GGA-PBEsol run on rock-salt ThC finished: formation energy per atom = -0.26 eV/atom [measured: formation enthalpy -123.8 kJ/mol (298 K, standard enthalpy of formation)]
r²SCAN run on GaScBa2O5 (Imma) finished: formation energy per atom = -3.03 eV/atom
r2SCAN+rVV10 run on Tl2O (R-3m) finished: formation energy per atom = -0.68 eV/atom [measured: Tl2O (anti-CdCl2 type, R-3m): formation enthalpy -179 kJ/mol]
r²SCAN run on Cd5Ti4N3 (P6_3/mmc) finished: formation energy per atom = -1.02 eV/atom
r2SCAN+U run on CrZnO4 (I-4) finished: formation energy per atom = -1.64 eV/atom
r²SCAN run on IrTe2 (C2/m) finished: formation energy per atom = -0.34 eV/atom
r2SCAN+rVV10 run on Ba3OTe (Pnma) finished: formation energy per atom = -1.83 eV/atom
r²SCAN run on NiTaGe (Pnma) finished: formation energy per atom = -0.45 eV/atom
r²SCAN run on Fe6ScB6 (Cmmm) finished: formation energy per atom = -0.30 eV/atom
r2SCAN+rVV10 run on Rh5Y (P6/mmm) finished: formation energy per atom = -0.30 eV/atom
r2SCAN+rVV10 run on TaBaO2N (P4/mmm) finished: formation energy per atom = -2.66 eV/atom
r²SCAN run on LuNaO2 (C2) finished: formation energy per atom = -3.04 eV/atom